Simulation summary

Ni2 O3 Pb1 (Cmmm), 6 GPa by r2SCAN -> lattice parameter a 3.706 Å, b lattice parameter 11.56 Å, cell parameter along the c axis 3.561 Å, mass density 8.112 g/cm³, mean nearest-neighbour distance 1.979 Å, distance from nickel to the closest atom in its first coordination shell 1.857 Å
Al3 As2 P1 (P3m1) by PBE0@PBE -> calculated minimum direct energy gap 3.570 eV
Co1 O1 Pd1 S1 (R3m), ε_[0001] = +2.4%, uniaxial by PBE (remark: doubtful) -> N(E) within ~0.2 eV of EF 0.452 states/eV per atom
SnC3O8 (C2) by SevenNet-l3i5+D3(BJ) (machine-learned potential) (remark: without LO-TO splitting) -> ω_max(Γ) 1205 cm-1
Ga2Al2PN3 (Pmm2) by MACE-MPA-0 (machine-learned potential) -> VRH shear modulus G 69.53 GPa, E_VRH 177.3 GPa, frequency of the highest optical mode at Γ in the computed cell 609.6 cm-1, configurational energy (Fmm2 ordering taken as zero) -23.15 meV/atom
rhodochrosite (manganous carbonate) (R-3c), ε_[11-20] = +0.5%, uniaxial by PBEsol -> V/N 10.0 Å³/atom [lab value: unstrained MnCO3 (R-3c): volume = 10.32 Å³/atom (diffraction)]
fcc cobalt metal by LDA (remark: doubtful) -> bulk modulus B 270 GPa [lab value: bulk modulus = 187 GPa (fcc)]
Al8 Ir2 Ni1 Rh1 (C222) by PBE -> N(E) within ~0.4 eV of EF 0.435 states/eV per atom